* SrCu2PbSb2 (P-3m1): HSE volume 25.6 Å^3/atom
* Sn₆Ru₅Co (No. 12): r²SCAN net spin moment 0.39 μB per atom
* CrSi2-type TaGe₂: HSE volume 16.0 Å^3/atom [measured: volume = 15.79 Å³/atom (diffraction)]
* TaAuLi₂Se₂S₂ (No. 42), in the Li₂AgTaSe₂S₂ lattice: r²SCAN computed energy band gap 0.71 eV
* Sr4Al5Ga (Amm2): r²SCAN cell length a 4.453 angstrom, lattice constant b 4.878 angstrom, c 27.64 angstrom, D_calc 3.070 g/cm^3, average nearest-neighbour interatomic distance 2.927 angstrom
* Ru₂USi₂ (No. 139): LDA+U (remark: not the ground state) net spin moment 0.24 μB per atom
* PbGe₃O₈ (No. 12): LDA computed energy band gap 0.36 eV
* AgAuTi (No. 107): PBEsol+DMFT computed energy band gap 0.00 eV
* Co₄MgCa (No. 216), +0.75% uniaxial deformation along [001]: GGA-PBEsol energy relative to the unstrained structure 0.220 meV atom⁻¹, uniaxial normal stress (compression negative) 0.734 GPa
* NiN₄H₆O₄ (No. 12), under 4 GPa: r²SCAN+rVV10 volume 7.5 Å^3/atom
* SnAuCuAg (No. 47): SG4 electronic density of states near the Fermi level (within about 0.2 eV) 0.297 states/eV per atom
* GaIr₇ (No. 225): rMS-RPBEl (remark: doubtful) electronic density of states near the Fermi level (within about 0.2 eV) 0.784 states/eV per atom
* AuCs (No. 221), under 2 GPa: WC electron effective mass 0.18 m_0
* ordered Sc₀.₅Ga₀.₅N (No. 156), under 1.5 GPa: GW (G0W0@PBE) computed energy band gap 3.14 eV
* Na2Li2TaO4 (C2/m): HSE (remark: doubtful: a missing or small moment may come from starting with too little spin, or none) computed energy band gap 0.00 eV
* V₃Se₂Te₄ (No. 187): HSE computed energy band gap 0.00 eV
* InRe₅ (No. 65): GGA-PBEsol electronic density of states near the Fermi level (within about 0.2 eV) 0.992 states/eV per atom, arithmetic mean of the Voigt and Reuss shear moduli 85.93 GPa, aggregate Young's modulus Y (VRH) 235.2 GPa, Voigt-Reuss-Hill Poisson ratio ν_VRH 0.368, longitudinal wave speed cL in a polycrystal 4.671 km s⁻¹, aggregate shear-wave velocity VS 2.132 km s⁻¹
* RuAl2 (I4/mmm), -2% uniaxial strain along [110]: PET-OMAD-S+D3(BJ) (machine-learned potential) energy relative to the unstrained structure 4.733 meV atom⁻¹, uniaxial normal stress (compression negative) -5.889 GPa
* Cd₄SSe₂Te (No. 38), under 4 GPa: LC-ωPBE computed Eg^dir 5.756 eV
* Al₅GaP₄As₂ (No. 8): r²SCAN (remark: doubtful) electron effective mass 0.42 m_0
* HgAu₂SiSe₃Te (No. 8), in the Ag₂HgSiSe₃Te lattice: GGA-PBEsol electronic density of states near the Fermi level (within about 0.2 eV) 0.067 states/eV per atom
* Pb2STe (R-3m), R-3m order with 38% unlike pairs: PET-OMAD-S (machine-learned potential) formation energy from the elements -0.44 eV atom⁻¹
* La₂AsPO₈ (No. 82), +2% axial strain along [100] at fixed cross-section: HSE computed Eg^dir 6.427 eV, energy relative to the unstrained structure 3.083 meV atom⁻¹, uniaxial normal stress (compression negative) 4.162 GPa
* ZnNiFe₂P (No. 123): GGA-PBEsol (remark: not the ground state) single-crystal elastic constant C44 1.47 GPa, maximum spin magnetic moment on a single atom 1.956 Bohr magnetons, arithmetic mean of the Voigt and Reuss shear moduli 31.32 GPa, aggregate Young's modulus Y (VRH) 86.54 GPa, Voigt-Reuss-Hill Poisson ratio ν_VRH 0.382